When paraelectric hexagonal YMnO3 [P63/mmc] (+1% biaxial strain in the (10-10) plane) is calculated with PBE (remark: doubtful: the cells may differ in a second way, such as a distortion that only some of them made, so their differences needn't come from the stated change), the theoretical E_g is 0.57 eV. Measurements on unstrained YMnO3 (P63cm) find an optical gap of 1.35 eV (powder, absorption edge).
When AgLa3SiS7 [No. 173] (-1.5% uniaxial strain along [0001]) is calculated with r2SCAN, the theoretical E_g is 2.25 eV.
When MgPbO2 [No. 129] is calculated with HSEsol, the theoretical E_g is 2.81 eV.
When ordered Mg0.4Zn0.6O [No. 119] is calculated with r2SCAN, the theoretical E_g is 2.01 eV. Experiment gives Mg0.4Zn0.6O (alloy, wurtzite, P63mc) an optical gap of 4.35 eV (film, 298 K, approximate, excitonic absorption edge, barrier layers, optical transmittance).
When HfGe2TiO8 [No. 12] (+2% biaxial strain in the (010) plane, other dimensions held) is calculated with HSE06, the theoretical E_g is 3.00 eV.
We ran LDA on LiSn2B4 [Amm2] and found that its theoretical E_g is 0.00 eV.
When Hf2LaNaO6 [No. 25] is calculated with PBEsol, the theoretical E_g is 3.67 eV.
We ran PBE on Mg3Al2N4 [C2/c] (+2% biaxial strain in the (100) plane) and found that its theoretical E_g is 2.49 eV.
We ran GW (G₀W₀@PBE) on ScLuO3 [No. 156] (remark: doubtful) and found that its theoretical E_g is 4.45 eV.
When rhombohedral TiBaO3 is calculated with HSE06, the theoretical E_g is 4.01 eV. In the lab, TiBaO3 (perovskite) shows a band gap of 3.2 eV (approximate, undoped).
When Fe7Co5Ni2 [P2/m] (+2% biaxial strain in the (001) plane, other dimensions held) is calculated with PBEsol, the theoretical E_g is 0.00 eV.
When W5TaN6 [No. 187] is calculated with PW91, the theoretical E_g is 0.00 eV.
We ran PBE on Cd2Zn6SeS5Te2 [Cmm2] and found that its theoretical E_g is 0.84 eV.
When Ga3NO3 [No. 166] (+2% uniaxial strain along [11-20]) is calculated with LDA, the theoretical E_g is 1.43 eV.
When TiO2 [No. 137] is calculated with AM05, the theoretical E_g is 2.39 eV. Experiment gives TiO2 (phase not stated) a band gap of 3.2 eV (pure).
When TiZrHf2O8 [No. 35] (-3% uniaxial strain along [100], other dimensions held) is calculated with MS2, the theoretical E_g is 2.99 eV.
When ordered CuBr0.5I0.5 [No. 156] is calculated with GFN1-xTB (tight binding), the theoretical E_g is 2.31 eV.
We ran GW (G₀W₀@PBEsol) on FeSi-type RuSi [No. 198] (remark: doubtful: the step to a band edge, which was taken from another method's bands, may not hold here) and found that its theoretical E_g is 0.37 eV. When RuSi (P213) is measured, the band gap is 0.26 eV (electrical transport).
When β-HGaO2 [No. 31] is calculated with r2SCAN+rVV10, the theoretical E_g is 4.03 eV. In the lab, HGaO2 (Pnma) shows a band gap of 4.9 eV (nanostructure, UV-vis absorption).
We ran B3LYP on ordered HfS0.5Se1.5 [No. 156] (-1% biaxial strain in the (0001) plane) and found that its theoretical E_g is 1.26 eV. In the lab, unstrained HfS0.5Se1.5 (alloy, P-3m1) shows a band gap of 1.35 eV (300 K, optical absorption edge).
When PbGe4Se3Te2 [No. 160] (-1.2% biaxial strain in the (0001) plane) is calculated with r2SCAN, the theoretical E_g is 0.43 eV.
When KAgBr3 [R3c] is calculated with HSE06, the theoretical E_g is 0.00 eV.
When WSTe [No. 164] is calculated with PBE0, the theoretical E_g is 1.28 eV.
When SiSn [Pmma] (-0.8% biaxial strain in the (001) plane) is calculated with PBEsol, the theoretical E_g is 0.00 eV.